Simulation summary

Within the study of doping limits (r²SCAN+rVV10, against HSE06's band edges), BeCdSn2As4 in I-42m is found to have an n-type doping limit below the conduction band minimum of -0.49 eV and a p-type Fermi level limit above E_v of 0.01 eV.
Al₂Pt₃Sr in #191 was studied in DFT (r2SCAN), where its volume per atom equals 18.2 Å³/atom. As measured, Al2Pt3Sr (P6/mmm) has a volume of 18.02 Å³/atom (293 K, diffraction).
Within r²SCAN+rVV10, the (331) surface of CdZn3Se4 in P-43m is found to have a surface energy σ of 0.66 J/m2.
Within r²SCAN+U, Co₅HgSr₁₂Si₁₂O₄₂ in #1 is found to have a compression modulus of 94 GPa.
Within r²SCAN+rVV10, the Sb₅Se(130) surface in #44 is found to have a surface energy σ of 0.38 J/m2.
Al₂Hf₄CN in #164 was studied in DFT (r2SCAN), where its G equals 113 GPa and its elastic modulus equals 273 GPa.
Within r²SCAN+rVV10, ScBiS₃ in #62 is found to have a theoretical minimum direct band gap of 1.80 eV.
Mn₂Sr₃O₆ in #139 was studied in DFT (r2SCAN), where its G equals 81 GPa and its elastic modulus equals 202 GPa.
Within DFT (r2SCAN), the ZnNd₃N(010) surface in #62 (remark: on the Nd side of (010), next to Nd) is found to have a dissociative chemisorption energy of H₂ with fragments on neighbouring sites at the r²SCAN level of -1.79 eV.
Within DFT (r2SCAN), Sr₃SbBO₃ in #194 is found to have a depth of the hole polaron level of 0.73 eV and a self-trapping energy E_ST of a hole of 0.324 eV.
A Ge_Ga center in GaNbP₂O₁₂S in #9 was studied in the study of a defect in HSE06 (with r²SCAN's lattice and size correction), where its donor level below the CBM (HSE06) equals 0.94 eV and its HSE06 energy separation between the deepest defect level and the nearest band edge equals 0.94 eV.
Within vdW-DF3-opt2, BiAgO₂ in #11 is found to have a formation energy from the elements of -0.89 eV/atom.
A Mn_Ge center in Ba₅Ge₂N₆ in #15 was studied in r²SCAN, against HSE06's band edges, where its depth of the donor charge transition level from the CBM equals 0.06 eV, its acceptor level above the VBM equals 2.21 eV and its depth ΔE of the deepest defect level from the closer of E_c and E_v equals 1.03 eV.
Sr2CoWO6 in P21/c was studied in r²SCAN+U, where its volume per atom equals 12.5 Å³/atom. In experiments on it, the volume is 12.39 Å³/atom (diffraction).
Within DFT (r2SCAN), the AlZr₄N₂(202̄1) surface in #194 is found to have a surface energy σ of 1.79 J/m2.
Within r²SCAN+rVV10, Au₄Rh in #87 is found to have a net magnetization of 0.00 μB per atom.
Within DFT (r2SCAN), RhFeTc₂ in #119 is found to have a theoretical energy band gap of 0.00 eV.
Hf₁₅CaO₃₁ in #1 was studied in DFT (r2SCAN), where its formation energy from the elements equals -3.74 eV/atom.
Al₂Ga₂Co₃ in #166 was studied in DFT (r2SCAN), where its volume per atom equals 12.9 Å³/atom.
Within r²SCAN+D4, GeAs₂Se₄ in #166 is found to have a net magnetization of 0.00 μB per atom.
Hf2Cu2Ga3 in I4/mmm was studied in DFT (r2SCAN), where its compression modulus equals 116 GPa.
Ca₇GeRu₁₆O₄₈ in #8 was studied in DFT (r2SCAN), where its volume per atom equals 12.5 Å³/atom.
Within hybrid DFT (HSE06), Sn₇ZrBa₂₄O₄₀ in #119 is found to have a net magnetization of 0.00 μB per atom.
W₁₈FeZn₁₇N₃₆ in #12 was studied in hybrid DFT (HSE06), where its theoretical energy band gap equals 0.97 eV.